MgH2P2O5 in Fdd2 by GGA-PBE → mass per unit volume 1.19 g/cm3, energy above the convex hull of competing phases 32 meV atom⁻¹, cohesion energy 4.68 eV/atom
ScGdSb in P4/nmm by r2SCAN+rVV10 → average F binding energy at interstitial sites 5.27 eV/atom, volumetric strain ΔV/V_0 due to filling with F 5.8 %, energy above competing phases after full F insertion 122 meV atom⁻¹, mean fluorine binding energy in the F-filled host 5.27 eV, magnitude of the volume change per added F atom 4.5 Å^3
HfMoSi in Pnma, no spin by GGA-PBE → mass per unit volume 10.06 g/cm3, cohesion energy 6.46 eV/atom, N(E_F) 0.44 per eV per atom
WSe3Br6 in P-1 by r2SCAN+rVV10 → mean atomic volume 29.9 A^3/atom
PtMgNd in P-62m by r²SCAN (remark: 4f moments left out) → magnetic moment 0.00 Bohr magnetons per atom
Ni2La2O5 in Imm2 by r2SCAN+U → mean atomic volume 13.5 A^3/atom
Si2O3(OH)2·2H2O in Fdd2 by DD-r2SCANH → DD-r2SCANH minimum direct gap minus fundamental gap 0.00 eV
Sn (elemental tin) in Cmce, no spin by r²SCAN → formation enthalpy 0.11 eV/atom; vs measured: Sn (gray, Fd-3m): formation enthalpy = -2.1 kJ/mol (298 K, relative to white Sn)
SrSiS3 in P212121 by r2SCAN+rVV10 → mean atomic volume 23.6 A^3/atom
La3Pb in Pm-3m by r²SCAN → bulk modulus K 41 GPa
TaTe2Br6 in P-1 by r²SCAN → mean atomic volume 40.7 A^3/atom
Li3BO3 in R3m by HSE → computed direct gap E_g^dir 7.66 eV
Cd2Co3O8 in C2/m by r²SCAN → mean atomic volume 10.8 A^3/atom
NiCaSi in Pnma by GGA-PBE → magnetic moment 0.00 Bohr magnetons per atom
CrZnSe2 in I-42d by GGA-PBE → largest atom-resolved magnetic moment 3.39 μB, spontaneous magnetization 0.49 T, magnitude of the spin polarisation of the Fermi-level density of states 100 %, E(lowest non-FM order) − E(FM) 62 meV per magnetic atom
Au3Cs2P2H in R-3m by HSE → computed direct gap E_g^dir 2.28 eV
InCsP2 in C2221 by r2SCAN+rVV10 → computed bandgap energy 1.66 eV
IrMnGe in Pnma by r²SCAN → bulk modulus K 148 GPa
TaNa3Te4 in P-43m by r²SCAN → mean atomic volume 53.9 A^3/atom
SnNi2Ti2 in P42/mnm by r²SCAN → bulk modulus K 158 GPa
HfO2 (hafnium dioxide) in P-62m by GGA-PBE → magnetic moment 0.00 Bohr magnetons per atom
Mn2TeO6 in P21/c by r2SCAN+U → mass per unit volume 5.71 g/cm3, energy above the convex hull of competing phases 6 meV atom⁻¹; vs measured: Mn2TeO6 (trirutile, P42/mnm): density = 5.69 g/cm³ (powder, 293 K, pycnometry)
Rh4RbAs4 in I4/m by r2SCAN+rVV10 → mean atomic volume 20.9 A^3/atom
Sn5ZnLi2 in I-42d by r²SCAN → magnetic moment 0.00 Bohr magnetons per atom
BaI2 in P-3m1 by rev-vdW-DF2 → magnetic moment 0.00 Bohr magnetons per atom
Rh3Ce2Si5 in Ibam by GGA-PBEsol → log10(T_K in K) 3.4, P(4f⁰) for Ce (Kondo model) 32 %, mean 4f hybridization function Δ(E) between E_F − 3 eV and E_F 123 meV
IrFe in P4/nmm by r²SCAN → mean atomic volume 13.2 A^3/atom
K2P4O11 in P1 by r²SCAN → computed bandgap energy 5.85 eV
Pb2NiWO6 in R3 by r2SCAN+U → magnetic moment 0.00 Bohr magnetons per atom
ThGeF8 in Pm by r2SCAN+rVV10 → formation enthalpy -3.49 eV/atom
MnO2 (manganese(IV) oxide) in P2/m by r2SCAN+U → largest atom-resolved magnetic moment 2.71 μB, spontaneous magnetization 0.76 T, E(lowest non-FM order) − E(FM) -13 meV per magnetic atom; vs measured: MnO2 (P42/mnm): ordered moment = 2.34 μB (for Mn)
PtLaSi2 in Cmcm by r²SCAN → mass per unit volume 8.23 g/cm3, cohesion energy 5.84 eV/atom, N(E_F) 0.33 per eV per atom